PET-OMat-S (machine-learned potential) predicts that C5 Mo6 (C2/m, no. 12) has a volume per atom of 11.4 Å³/atom.

PBE predicts that ordered ZnSe0.75Te0.25 (Cm, no. 8) has an average electron effective mass of 0.08 m₀.

PBE gives O2 Sn1 (P6322, no. 182) an average electron effective mass of 0.42 m₀. In the lab, O2 Sn1 (rutile, P42/mnm) shows an electron mass of 0.24 m_e.

PBEsol gives ordered Cd0.5Zn0.5S (Pm, no. 6) (+1.5% biaxial strain in the (001) plane, other dimensions held) a mean nearest-neighbor separation of 2.400 angstrom, a min. Cd–1NN distance of 2.489 angstrom and a distance from cadmium to the furthest atom in its first coordination sphere of 2.556 angstrom.

mBJ gives Cd1 Cu2 Se4 Sn1 (I-42m, no. 121) (on the lattice of Cu2ZnSnSe4) a calculated direct band gap of 0.410 eV. In experiments on unstrained Cd1 Cu2 Se4 Sn1 (I-42m), the band gap is 0.96 eV.

PET-OMat-S (machine-learned potential) gives Cr2 Ge6 Ti1 (C222, no. 21) (-3% biaxial strain in the (001) plane) an energy relative to the unstrained structure of 18.95 meV atom⁻¹ and an average of the two in-plane principal stresses (tension taken as positive) of -7.403 GPa.

PET-OMat-S (machine-learned potential) gives rutile CoF2 (-3% biaxial strain in the (001) plane) a volume per atom of 11.7 Å³/atom. Experiment gives unstrained CoF2 (P42/mnm) a volume of 11.68 Å³/atom (diffraction).

PBE gives B6 La1 (Pm-3m, no. 221) a Poisson's ratio (Hill) of 0.202, an aggregate compressional wave velocity V_P of 8.582 km/s, a transverse sound velocity v_t of the polycrystalline aggregate of 5.245 km/s and a Debye temperature from elastic wave velocities of 793.9 K. Experiment gives it a Poisson's ratio of 0.2 and a Debye temperature of 404 K (298 K, from elastic constants, derived from measured elastic constants).

PBEsol predicts that B1 Fe1 Ni1 (Fmmm, no. 69) (-1.5% uniaxial strain along [001]) has a distance from iron to the furthest atom in its first coordination sphere of 2.664 angstrom and a mean ε_trans of 0.513 %.

PET-OMAD-S (machine-learned potential) predicts that an ultrathin sheet of Mo1 Se1 Te1 (+1.5% uniaxial strain along a shortest lattice vector) has an energy relative to the unstrained structure of 2.092 meV atom⁻¹ and a uniaxial stress (tension positive) of 1.356 N/m.

HSE06 predicts that Br1 Ca1 Cl1 (P2/m, no. 10) (+1.2% biaxial strain in the (001) plane) has a calculated direct band gap of 6.262 eV.

vdW-DF-C09 predicts that LiMg2Hg (Fm-3m) has a calculated E_gap of 0.00 eV.